## TaHf2Se6, two-dimensional structure, under an in-plane biaxial strain of +1.6%
DFT (PBE) results
DOS within ~0.2 eV of EF: 0.357 states/eV per atom
total energy per atom referenced to zero strain: 4.750 meV per atom
avg. in-plane σ2D (tension > 0): 1.291 N/m

## B2 MnNi
MACE-MPA-0 (machine-learned potential) results
shear modulus (VRH average): 67.32 GPa
Hill-averaged Young's modulus: 177.0 GPa
C11: 195.3 GPa
C12: 141.3 GPa
C44: 122.0 GPa
Poisson's ratio (Voigt–Reuss–Hill average): 0.315

## InScN2 (Pmn21, #31)
r²SCAN+D3(BJ) results
E_form: -1.0 eV/atom

## HfSnS2Se2 (P3m1), -3.6% biaxial strain in the (0001) plane, other dimensions held
DFT (PBE) results
remark: doubtful: the gap is so narrow that the bands may be crossed or inverted
computed band gap Eg: 0.1 eV

## Zr2SrBaO6 (Pmm2, #25)
DFT (PBEsol) results
E_form: -3.4 eV/atom

## ferrite (Fe)
DFT (PBEsol) results
bulk modulus K: 227 GPa
experiment: bulk modulus 166.9 GPa (single crystal, from literature single-crystal elastic constants)

## PtTe (Fm-3m, #225)
DFT (PBE) results
DOS within ~0.2 eV of EF: 0.519 states/eV per atom
⟨vF⟩: 11.37 10⁵ m/s

## TiNb2Hf2C5 (I4mm, #107), at 4 GPa
SCAN results
DOS within ~0.2 eV of EF: 0.254 states/eV per atom

## CaH4ZnO4, two-dimensional structure, under an in-plane biaxial strain of -0.5%
rev-vdW-DF2 results
conduction-band effective mass: 0.48 m₀

## ScInO3 (P3m1, #156)
DFT-LDA results
remark: doubtful
hole eff. mass (directional harmonic avg.): 1.264 m₀

## spinel CoNi2S4 (Fd-3m)
PET-OMAD-S (machine-learned potential) results
V/N: 14 A^3/atom

## CoSi2 (P-3m1, #164)
SCAN results
remark: doubtful: it includes the strain energy of another functional's geometry
E_form: -0.1 eV/atom
experiment: CoSi2 (Fm-3m): formation enthalpy -24.6 kcal/mol (298 K)

## Mo2S3Se, sheet
SCAN results
remark: doubtful
hole eff. mass (directional harmonic avg.): 0.553 m₀

## Ca2H3NO6 (P-62m)
DFT (r2SCAN) results
computed Eg^dir: 3.920 eV

## alpha-BeO
DFT (r2SCAN) results
remark: doubtful: it includes the strain energy of another functional's geometry
energy relative to the P42/mnm phase: -16.59 meV per atom

## SnCdMgGeO6 (R3, #146), -1.5% biaxial strain parallel to (0001)
optB88-vdW results
hole eff. mass (directional harmonic avg.): 1.935 m₀

## CrHfBa2O6 (P4/mmm, #123)
HSEsol results
net spin moment: 0.2 Bohr magnetons per atom

## TiSSe (P3m1)
DFT-LDA results
E_form: -1.4 eV/atom

## 21R-SiC, -0.8% biaxial strain parallel to (10-10)
DFT (PBEsol) results
hole eff. mass (directional harmonic avg.): 0.639 m₀
total energy per atom referenced to zero strain: 2.329 meV per atom
mean biaxial stress (tension positive): -4.491 GPa
experiment: unstrained SiC (4H, P63mc): hole mass 1 m_e (300 K)

## FeCrB8 (P2/m, #10)
DFT (PBEsol) results
V/N: 7 A^3/atom

## PtCd2Zn (P4/mmm), -2% uniaxial strain along [001]
optB88-vdW results
computed band gap Eg: 0.0 eV

## HfSSe (P3m1, #156), under uniaxial strain of +1% in the [11-20] direction
hybrid DFT (HSE06) results
computed Eg^dir: 2.312 eV

## AlGa3As4 (P3m1, #156)
DFT (PBEsol) results
V/N: 23 A^3/atom

## IrPt3Si4 (Pm, #6), -3% biaxial strain parallel to (001)
DFT (PBE) results
distance from Pt to its farthest first-shell neighbor: 2.982 Å
strain perpendicular to the (001) plane: 2.877 %

## ZrSeTe, sheet
DFT-LDA results
DOS within ~0.2 eV of EF: 0.289 states/eV per atom

## antiperovskite Ca3SnO (Pm-3m), +2.25% uniaxial strain along [001], other dimensions held
r²SCAN+rVV10 results
total energy per atom referenced to zero strain: 4.422 meV per atom
uniaxial stress σ (positive in tension): 2.592 GPa

## Ti2TaBa3O9 (P4/mmm, #123), at 6 GPa
SevenNet-0 (machine-learned potential) results
V/N: 13 A^3/atom

## CdMnSeTe (R3m), spins alternating (0001) planes
DFT (PBEsol) results
net spin moment: 0.0 Bohr magnetons per atom

## Ti2LaKO6 (Amm2, #38)
DFT (PBEsol) results
distance from La to its farthest first-shell neighbor: 2.777 Å

## CoPdOS (R3m, #160)
AM05 results
computed band gap Eg: 0.0 eV

## In3AlN4 (Cm, #8), -1.5% biaxial strain parallel to (010)
DFT-LDA results
V/N: 14 A^3/atom

## NbTaLi2O6 (R3, #146), -0.8% biaxial strain parallel to (0001)
DFT-LDA results
V/N: 10 A^3/atom